Computed values

compound; space group; case; theory; remark; result; lab value
ZrAs (zirconium monoarsenide); Fm-3m, no. 225; +1.5% biaxial strain in the (001) plane; DFT-PBE; -; cell volume per atom 20.9 Å3/atom; unstrained ZrAs (P63/mmc): volume 20.16 Å³/atom (diffraction)
MoMn4Fe18B6; F-43m; -; DFT-PBE; -; unit cell dimension a 10.53 angstrom; -
Nb2TiVO8; Cm; -; hybrid DFT (HSE06); -; net magnetization 0.17 μB/atom; -
CdSnS2; P-6m2, no. 187; -; rev-vdW-DF2; -; theoretical VBM–CBM gap 0.26 eV; -
Li6BiAs; P4/mmm, no. 123; -; MACE-MPA-0 (machine-learned potential); without LO-TO splitting; ω_max(Γ) 401 cm^-1; -
Li2PbTa2O7; I4/mmm, no. 139; -; SevenNet-0 (machine-learned potential); without LO-TO splitting; ω_max(Γ) 765 cm^-1; -
ordered Hf0.75Ti0.25N; Pm-3m, no. 221; -1% biaxial strain in the (111) plane; DFT-PBEsol; -; "density of states within about 0.2 eV of the Fermi energy 0.357 states/eV per atom; strain-induced change in total energy 3.423 meV per atom; average in-plane stress (σxx + σyy)/2 (tensile > 0) -5.060 GPa"; -
SrCaPbTiO6; I-4, no. 82; -1.5% biaxial strain in the (001) plane; DFT-PBE; -; theoretical minimum vertical band gap 1.810 eV; -
BaHgF4; R-3m, no. 166; -; DFT-PBEsol; -; "elastic stiffness constant C33 109.2 GPa; elastic stiffness constant C44 23.54 GPa; Poisson's ratio (Voigt–Reuss–Hill average) 0.450"; -
vacancy-ordered double perovskite cesium hexachlorotungstate(IV); -; -; PET-MAD-S 1.6 (machine-learned potential); -; "polycrystalline P-wave velocity 2.375 km s⁻¹; polycrystalline shear wave velocity 1.369 km s⁻¹; Debye temperature derived from elastic moduli 145.9 K"; -
cubic perovskite cesium lead fluoride; -; +1% uniaxial strain along [111]; PBE+D3(BJ); -; theoretical VBM–CBM gap 2.80 eV; -
ordered Al1.5Ga0.5S3; R3, no. 146; +2.25% uniaxial strain along [0001]; DFT-PBE; -; cell volume per atom 18.1 Å3/atom; -
AgCu2Sn; F-43m; at 16 GPa; DFT-PBEsol; -; "unit cell dimension a 6.070 angstrom; mass per unit volume 10.51 g/cm3; avg. NN distance rNN 2.628 angstrom; minimum distance from Sn to its nearest neighbors 2.628 angstrom; distance from tin to the furthest atom in its first coordination sphere 2.628 angstrom; change in cell volume -10.04 %"; -
Ba3TaTi2O9; P4/mmm, no. 123; -3% uniaxial strain along [110]; DFT-PBE; -; cell volume per atom 13.4 Å3/atom; -
Ti3Nb2Ru5; P2/m, no. 10; -; MACE-MPA-0 (machine-learned potential); -; ΔEf -0.54 eV per atom; -
Sc2S3 (scandium(III) sulfide); C2/m, no. 12; +1% uniaxial strain along [010]; DFT-PBE; -; "distance from sulfur to the furthest atom in its first coordination sphere 2.644 angstrom; average strain perpendicular to the loading direction -0.222 %"; -